First-principles data

Compound; Symmetry; Case; Method; Remark; Result; measured
tetragonal Ag2Cl4Zn; I-4; neutral Ag-on-Zn antisite, 35-atom cell, from the pure elements; DFT-PBEsol; -; defect formation enthalpy ΔHf 2.7 eV; -
rhombohedral LiH3N3C3O3Cl; R3m; S on the Cl site, 1 in 4; DFT-HSE06; -; "calculated max. energy gap near EF 2.715 eV; calculated gap between the highest occupied and lowest unoccupied levels 2.015 eV; net spin magnetic moment per cell 1 μ_B; max. atomic spin moment ms 0.516 μ_B"; -
SrI2; R-3m; -; HSE06+D3; -; conduction-band effective mass 0.65 m_e; -
monoclinic O4SnZr; C2/c; (001) face, 3.8 Å film; DFT-PBEsol; -; valence band maximum below the vacuum level 6.8 eV; -
monoclinic Ga2HgSe2; C2/m; (010) face, 7.5 Å film; DFT-PBEsol; -; "mean nearest-neighbour distance 2.522 Å; distance between the top and bottom atomic planes of the slab 5.966 Å; shortest interatomic distance d_min 2.308 Å"; -
rhombohedral Ca2CuMg2; R-3m; (11-20) face, 10.4 Å film; DFT-HSE06; -; calculated band gap 0.0 eV; -
Li2ZrO3; Cmmm; (100) surface, 6.3 Å film; DFT-r2SCAN; -; calculated Eg^dir 2.127 eV; bulk Li2ZrO3 (C2/c): smallest direct gap = 5.5 eV (powder, UV-vis diffuse reflectance)
triclinic Ba2Cd2O16S3Se; P1; -; DFT-HSE06; doubtful: it includes the strain energy of another functional's geometry; ΔH_mix relative to BaCdS2O8 (R-3) and BaCdSe2O8 (R-3) 2.102 meV/atom; -
monoclinic Ba2Bi2S5; C2/m; (110) face, 9.7 Å film; r²SCAN+SOC; doubtful: it includes the strain energy of another functional's geometry; specific surface energy 0.3 J/m^2; -
NbS; P-3m1; Na substituting for Nb, 1 in 18; DFT-PBEsol; -; substitution energy 0.3 eV; -
orthorhombic Ga5NiPdSr; Imm2; -; DFT-r2SCAN; -; DOS near EF (about ±0.2 eV) 0.271 states/eV per atom; -
Ti2NbIn; Fm-3m; -; DFT-PBEsol; -; softest optical mode frequency at q = 0 (negative if unstable) 159.7 cm-1; -
monoclinic As3B8P5; Cm; -; RPA@r²SCAN; -; formation energy per atom -0.4 eV/atom; -
tetragonal Se4SiY5; I4/m; (100) face, 18.1 Å film; MS1; -; calculated band gap 0.0 eV; -
tetragonal Bi3CsMg4; P4/mmm; neutral interstitial O, 32-atom cell; DFT-HSE06; -; "calculated max. energy gap near EF 0.676 eV; calculated gap between the highest occupied and lowest unoccupied levels 0.676 eV"; -
orthorhombic Mo2ReSe8Ta; Pmm2; -; rev-vdW-DF2; -; "DOS near EF (about ±0.4 eV) 0.448 states/eV per atom; max. atomic spin moment ms 0.001 μ_B"; -